Within PET-OMat-S (machine-learned potential), monoclinic CuRhTe₄ (P2/m) is found to have a V/N of 25.6 Å^3/atom.

rhombohedral Al₄InNAs₄ (R3m) was studied in LDA, where its formation energy equals -0.40 eV per atom.

rhombohedral PbBaF₆ (R3̄m) (lattice fixed to that of BaSnF₆) was studied in LDA, where its theoretical E_g^dir equals 3.337 eV.

3R-WS₂ (R3m) (sheared by +4.5% between the [112̄0] and [0001] axes) was studied in rVV10, where its lowest optical phonon frequency at Γ (imaginary shown as negative) equals 278.8 cm⁻¹.

rhombohedral Mn₃CrHf₂ (R3̄m) (under uniaxial strain of -1.5% in the [11̄00] direction) was studied in r2SCAN+rVV10 (remark: doubtful), where its magnetization M equals 0.57 μ_B/atom.

triclinic Pt₃SnS₄Se₂Te₂ (P1) was studied in r2SCAN+D3(BJ), where its V/N equals 22.3 Å^3/atom.

rhombohedral Cu₃PtTa₂ (R3̄m) was studied in LDA (remark: doubtful: it includes the strain energy of another functional's geometry), where its formation energy equals -0.05 eV per atom.

Within HSE06, orthorhombic ZrSe₂ (Pbca) is found to have a theoretical band gap of 1.28 eV. In experiments on ZrSe2 (1T, P-3m1), the band gap is 1.2 eV.

Co2ZrGe2 (I4/mmm) (-1.6% biaxial strain in the (110) plane) was studied in HSE03, where its DOS near E_F (about ±0.2 eV) equals 0.350 states/eV per atom, its elastic strain energy equals 9.000 meV atom⁻¹ and its mean in-plane stress σ_∥ (positive = tensile) equals -6.501 GPa.

monoclinic TlWOBr₄ (C2/m) ((100)-plane biaxial strain: -0.8%) was studied in rVV10 (remark: without LO-TO splitting), where its highest optical phonon frequency at Γ equals 528 cm⁻¹.

hexagonal Sn₂Ba (P6₃/mmc) was studied in HSE06, where its DOS near E_F (about ±0.4 eV) equals 0.242 states/eV per atom.

Within PBEsol, hexagonal AlHf₄C₂Se (P6̄m2) is found to have a formation energy of -0.99 eV per atom.

hexagonal ZnEuSi (P6₃/mmc) was studied in r²SCAN (remark: without LO-TO splitting), where its highest optical phonon frequency at Γ equals 316 cm⁻¹.

Sn2CSi (C2) was studied in PET-MAD-S 1.6 (machine-learned potential) (remark: without LO-TO splitting), where its highest optical phonon frequency at Γ equals 1060 cm⁻¹.

hexagonal MoW₃Se₈ (P6̄m2) ((0001)-plane biaxial strain: -2.4%) was studied in HSE06, where its theoretical band gap equals 1.48 eV.

Within PBEsol, GaAl4AsSb4 (R3m) (+3% biaxial strain in the (0001) plane, other dimensions held) (remark: without LO-TO splitting) is found to have a highest optical phonon frequency at Γ of 334 cm⁻¹.